MgCdCu2O4 [Pm] by MACE-MPA-0 (machine-learned potential) -> modulus of rigidity (Hill average) 22.09 GPa, E_VRH 61.94 GPa, Poisson's ratio (Hill) 0.402, isotropic aggregate V_P 5.076 km/s, polycrystalline transverse sound velocity 2.054 km/s, θ_D^el 294.5 K
YInAl2N4 [Pmm2] by PBEsol0 -> calculated lowest direct bandgap 3.132 eV
LiBiNb2O6 [P4/mmm] by SevenNet-l3i5 (machine-learned potential) (remark: without LO-TO splitting) -> highest Γ-point phonon frequency 709 cm⁻¹
HgGaSeTe [C2] by PBE -> m_h* (harmonic average over directions) 0.602 m₀
rhombohedral SrY2SnO6 [R32, No. 155] by HSE06@PBE -> calculated electronic band gap 2.76 eV
AlN by PW91 -> atomic volume 10.7 Å³/atom [measured: volume = 10.43 Å³/atom (diffraction)]
tetragonal SnSi2C3 [I-4m2, No. 119] by revPBE -> m_h* (harmonic average over directions) 0.442 m₀
CoNi7Ge4Si4 [Pm] by SevenNet-0 (machine-learned potential) (remark: without LO-TO splitting) -> highest Γ-point phonon frequency 359 cm⁻¹
tetragonal RuMnGa2 [P4/mmm, No. 123], under an applied pressure of 6 GPa by r2SCAN -> electronic density of states near the Fermi level (within about 0.2 eV) 0.435 states/eV per atom, ⟨v_F⟩ 4.859 10⁵ m/s, spin polarisation in the vicinity of the Fermi level -38.56 %
trigonal GeReSe4 [P3m1, No. 156], under an applied pressure of 0.5 GPa by LDA -> electronic density of states near the Fermi level (within about 0.2 eV) 0.677 states/eV per atom, spin polarisation in the vicinity of the Fermi level 42.56 %, largest local magnetic moment (spin contribution) 0.564 Bohr magnetons
SnCdSSe, sheet, -1.6% biaxial strain in its plane by PET-OMat-S (machine-learned potential) (remark: without LO-TO splitting) -> highest Γ-point phonon frequency 261 cm⁻¹
anti-Ruddlesden-Popper Sr4Sb2O [I4/mmm] by PBEsol -> ΔE_f -1.62 eV atom⁻¹
InGaAl2AsP2Sb [Pm], +2.25% shear strain between [001] and [010] by MS2 -> m_h* (harmonic average over directions) 0.230 m₀
Ga3Al2N5 [I-4m2], +1.5% uniaxial strain along [001] by PET-MAD-S 1.6 (machine-learned potential) -> atomic volume 11.1 Å³/atom
tetragonal Co12ZnAl3 [P4/mmm, No. 123] by PBE -> net magnetic moment μ 1.01 μB/atom
D022 TaAl3 [I4/mmm, No. 139] by LDA -> atomic volume 15.3 Å³/atom [measured: volume = 15.75 Å³/atom (293 K, diffraction)]
tetragonal BaCrSb2 [I4/mmm, No. 139] by PBE -> electronic density of states near the Fermi level (within about 0.2 eV) 0.726 states/eV per atom, largest local magnetic moment (spin contribution) 3.209 Bohr magnetons
hexagonal CsTiCl3 [P63/mmc, No. 194] by PW91 (remark: doubtful) -> largest local magnetic moment (spin contribution) 0.807 Bohr magnetons
trigonal Ge2SbGaTe5 [P3m1, No. 156], under an applied pressure of 4 GPa by rev-vdW-DF2 -> electronic density of states near the Fermi level (within about 0.2 eV) 0.289 states/eV per atom
SiSe2 [Ibam] by HSE06 -> calculated lowest direct bandgap 2.692 eV
rhombohedral Li2PBiO6 [R3, No. 146] by PBEsol -> atomic volume 10.2 Å³/atom
orthorhombic ordered Hf0.5Ti0.5 [Cmmm, No. 65] by PBE -> mass per unit volume 9.426 g/cc, average nearest-neighbor distance 2.947 angstrom, a 3.115 angstrom, b lattice parameter 5.116 angstrom, unit cell dimension c 5.004 angstrom, average distance from the Ti site to its 10 nearest neighbors 3.000 angstrom
tetragonal NaKCoF4 [I4mm, No. 107] by vdW-DF -> net magnetic moment μ 0.43 μB/atom
tetragonal BaNi2AsSb [I4mm, No. 107] by LDA -> electronic density of states near the Fermi level (within about 0.2 eV) 0.709 states/eV per atom
rhombohedral NaHP2O6 [R32, No. 155] by PBEsol -> ΔE_f -1.37 eV atom⁻¹
ScAlN2 [C2/m] by PET-OMAD-S (machine-learned potential) -> ΔE_f -1.62 eV atom⁻¹
monoclinic Rb2N2O3Se2S [Pm, No. 6], (001) biaxial strain, ε = +1.6% by PBEsol (remark: doubtful) -> m_h* (harmonic average over directions) 3.354 m₀
cubic CsSnBr3, (110) biaxial strain, ε = +1% by GW (G0W0 from PBEsol) -> calculated lowest direct bandgap 1.158 eV
tetragonal Ba2PbMoO6 [P4/mmm, No. 123] by MACE-MPA-0 (machine-learned potential) -> modulus of rigidity (Hill average) 53.35 GPa, E_VRH 135.1 GPa, elastic modulus C11 186.5 GPa, elastic modulus C12 63.21 GPa, elastic modulus C13 50.03 GPa, elastic modulus C33 167.8 GPa
orthorhombic MnFePd3Ni3 [Amm2, No. 38] by PBEsol -> atomic volume 12.5 Å³/atom
cubic Cu2AgSn [Fm-3m, No. 225], (001) biaxial strain, ε = +1.5% by MACE-MPA-0 (machine-learned potential) -> E_strained − E_unstrained -0.184 meV atom⁻¹, mean in-plane normal stress in the tension-positive convention -0.084 GPa
double perovskite Ba2CoWO6, (001) biaxial strain, ε = +0.75% by PBE -> electronic density of states near the Fermi level (within about 0.2 eV) 0.460 states/eV per atom, spin polarisation in the vicinity of the Fermi level -99.99 %, largest local magnetic moment (spin contribution) 2.568 Bohr magnetons [measured: unstrained Ba2CoWO6 (cubic double perovskite, rock-salt ordered, Fm-3m): ordered moment = 2 μB (powder, for Co, 2 K, neutron diffraction)]